Task: estimate the r²SCAN result for a Be substitutional on Pd (Be(Pd)) in cubic VPd3 (Pm-3m) (substituted fraction x = 1/24).
Answer: largest local spin magnetic moment μ_spin 1.903 μ_B

Q: What does LDA give for the (110) surface of cubic ScCo (Pm-3m) (film 13.0 angstroms in thickness)?
A: The largest local spin magnetic moment μ_spin is 0.055 μ_B.

Q: What does AM05 give for the (110) surface of monoclinic HfV2O6 (C2/m) (film 6.5 angstroms in thickness)?
A: The largest local spin magnetic moment μ_spin is 1.059 μ_B.

Task: estimate the LDA (VWN) result for a slab model of the (001) surface of Tm (approximately 8 Å thick, with Y on the outermost Tm sites).
Answer: largest local spin magnetic moment μ_spin 1.199 μ_B

Task: estimate the MVS result for monoclinic AlVNb2O8 (Cm).
Answer: largest local spin magnetic moment μ_spin 1.715 μ_B

Q: What does PBEsol+SOC give for an As substitutional on O (As(O)) (next to 6 Sr) in cubic BaSr3O4 (Pm-3m) (substituted fraction x = 1/16) (remark: doubtful: differences from other cells or methods may come from unequal k-meshes, smearings or other settings)?
A: The largest local spin magnetic moment μ_spin is 0.284 μ_B.

Q: What does GGA-PBEsol give for the (11-20) surface of rhombohedral NdOF (R-3m) (film 5.9 angstroms in thickness)?
A: The largest local spin magnetic moment μ_spin is 2.876 μ_B.

Task: estimate the GGA-PBEsol result for spinel GeCu2O4 (remark: doubtful: it relaxed to a cell whose proportions differ from the given one's by over 8%).
Answer: largest local spin magnetic moment μ_spin 0.553 μ_B
As measured, it has an ordered moment of 0.89 μB (for Cu, roughly, at 2 K, by neutron diffraction, on a powder).

Q: What does TM give for trigonal PbPoMnO6 (P312)?
A: The largest local spin magnetic moment μ_spin is 2.618 μ_B.

Q: What does HSE06 give for rhombohedral NiGeO3 (R-3)?
A: The largest local spin magnetic moment μ_spin is 1.746 μ_B.

Q: What does r²SCAN+rVV10 give for the (010) surface of monoclinic Co2P2O7 (P2_1/c) (film 9.7 angstroms in thickness) (remark: not the ground state)?
A: The largest local spin magnetic moment μ_spin is 2.651 μ_B.

Task: estimate the HSE06 result for tetragonal HoAgTe2 (P-42_1m).
Answer: largest local spin magnetic moment μ_spin 4.000 μ_B

Task: estimate the PBEsol+U result for V substituting for Se in Li4SeO5 (C2/c) (1 in 4) (remark: doubtful: the result may owe much to the strain of another method's geometry).
Answer: largest local spin magnetic moment μ_spin 0.447 μ_B

Q: What does HSE06 give for the (110) surface of tetragonal Co2CuAl3 (P4/mmm) (film 6.0 angstroms in thickness) (remark: doubtful)?
A: The largest local spin magnetic moment μ_spin is 1.673 μ_B.

Task: estimate the HISS result for trigonal Rb2LiCrBr6 (P-3m1).
Answer: largest local spin magnetic moment μ_spin 3.052 μ_B

Task: estimate the HISS result for the (11-20) surface of trigonal KMnSbI6 (P312) (film 3.8 angstroms in thickness) (remark: doubtful: the result may have an error that comes from the set-up or the analysis).
Answer: largest local spin magnetic moment μ_spin 4.644 μ_B

Q: What does GGA-PBEsol give for trigonal MgMnTeO6 (P312) (remark: not the ground state)?
A: The largest local spin magnetic moment μ_spin is 2.464 μ_B.

Task: estimate the GGA-PBEsol result for NaZr2VF11 (C2/m).
Answer: largest local spin magnetic moment μ_spin 2.280 μ_B

Q: What does GGA-PBEsol give for the (100) surface of monoclinic Fe2Pd8Ag (C2/m) (film 19.8 angstroms in thickness) (remark: doubtful: the result may have an error that comes from the set-up or the analysis)?
A: The largest local spin magnetic moment μ_spin is 3.404 μ_B.

Q: What does r²SCAN give for monoclinic Ga4VO8 (C2/m)?
A: The largest local spin magnetic moment μ_spin is 0.869 μ_B.

Q: What does r²SCAN give for monoclinic Li5RuO4 (C2/m)?
A: The largest local spin magnetic moment μ_spin is 2.267 μ_B.

Task: estimate the GGA-PBEsol result for trigonal IrCo5Ni4 (P3m1).
Answer: largest local spin magnetic moment μ_spin 1.703 μ_B

Q: What does GGA-PBEsol give for a sheet of NiC4N2H8O4 (C2/m) (2 layers)?
A: The largest local spin magnetic moment μ_spin is 1.574 μ_B.

Q: What does r²SCAN give for rhombohedral BaH2Ni3V2O10 (R-3m) (remark: not the ground state)?
A: The largest local spin magnetic moment μ_spin is 1.649 μ_B.